DFT results

Ir7Al3 in C2/m, No. 12 by MACE-MPA-0 (machine-learned potential) => volume 14.2 Å³/atom
C3H12GaN in R3m, No. 160 by SevenNet-0+D3(BJ) (machine-learned potential) => volume 9.2 Å³/atom [observed: volume 9.78 Å³/atom (150 K, diffraction)]
YAuZn4 in F-43m by WC => volume 16.6 Å³/atom
V3NiCo4Si4 in Pm, No. 6 by PET-OMat-S (machine-learned potential) => volume 11.9 Å³/atom
Pb2MgSnS4 in Pmm2, No. 25 by PBEsol => volume 23.3 Å³/atom
ZrPt2S6 in C2/m, No. 12 by rev-vdW-DF2 => volume 19.8 Å³/atom
Zr4Pt4SnGeSi2 in Pm, No. 6 by PET-OMAD-S (machine-learned potential) => volume 19.4 Å³/atom
V2NiRu7Si6 in Fmm2, No. 42, -0.75% biaxial strain parallel to (001) by r2SCAN => volume 12.4 Å³/atom
ZrNi2Ge3 in I4/mmm, No. 139 by PBEsol => volume 15.1 Å³/atom
ScSn2TaO6 in Fm-3m, No. 225 by BEEF-vdW => volume 13.8 Å³/atom
C28H15N5 in P-1, No. 2 by rVV10 => volume 10.2 Å³/atom [observed: volume 10.91 Å³/atom (293 K, diffraction)]
In3BNAs3 in Cm by PBEsol => volume 21.1 Å³/atom